- K3Rh3Te5Se in Cm: PET-OMat-S (machine-learned potential) volume 27.9 A^3/atom
- monoclinic Hf2PtS4Se2 in C2/m: PET-MAD-S 1.6+D3(BJ) (machine-learned potential) volume 22.3 A^3/atom
- orthorhombic gallium orthovanadate in Cmcm: GGA-PBEsol volume 11.5 A^3/atom
- HfGaGe in Imma: r2SCAN+SOC volume 17.6 A^3/atom
- monoclinic CaIn4Sb2 in C2/m: vdW-DF3-opt2 volume 27.2 A^3/atom
- W2Ni6Mg3Zn in I4mm: MACE-MPA-0 (machine-learned potential) volume 13.5 A^3/atom
- MoSi2-type Au2Al in I4/mmm, uniaxial [110] strain of +0.8%: EAM (force field) volume 17.4 A^3/atom
- rhombohedral ordered Hf0.25Zr0.75F2 in R3m: r2SCAN+D3(BJ) volume 13.6 A^3/atom
- Ni3InSn2 in P6/mmm, -1.5% biaxial strain in the (0001) plane: SG4 volume 16.4 A^3/atom
- trigonal Ga2AlPAs2 in P3m1, under 4 GPa: r²SCAN volume 21.0 A^3/atom
- monoclinic In3SeS in P2/m: N12 volume 25.5 A^3/atom
- monoclinic ordered AgGaSe0.5Te1.5 in C2: HSE volume 29.4 A^3/atom
- 3R-WS2 in R3m, +1.2% uniaxial strain along [11-20]: r2SCAN+D3(BJ) volume 18.1 A^3/atom [experimental value: unstrained WS2 (R3m): volume = 17.74 Å³/atom (diffraction)]
- monoclinic CuAgGeS2Te in Cm, +1.5% equibiaxial strain in (010): r²SCAN volume 23.4 A^3/atom
- rhombohedral Mg6HgSe3Te4 in R3m: HSE volume 30.8 A^3/atom
- V5WC3 in P3m1: DFT-LDA volume 10.7 A^3/atom
- Ga3SbAs2 in I-4m2: r²SCAN volume 24.7 A^3/atom
- monoclinic strontium acetylide in C2/m: WC volume 18.9 A^3/atom [experimental value: SrC2 (I4/mmm): volume = 19.09 Å³/atom (diffraction)]
- monoclinic ordered In0.25Al0.5Ga0.25As0.5Sb0.5 in Pm: GGA-PBEsol volume 27.0 A^3/atom
- TaNb3Se2 in P4mm, -3% biaxial strain in the (001) plane: vdW-DF3-opt2 volume 18.3 A^3/atom
- tetragonal CaAu2GaGe in I4mm: r²SCAN volume 20.4 A^3/atom
- monoclinic Hf3Se4Te2 in C2/m, -1.5% equibiaxial strain in (100): rVV10 volume 27.5 A^3/atom
- KAlC2O6 in R-3: vdW-DF2 volume 11.8 A^3/atom
- tetragonal Ta2MoPd in P4/mmm: BEEF-vdW volume 17.0 A^3/atom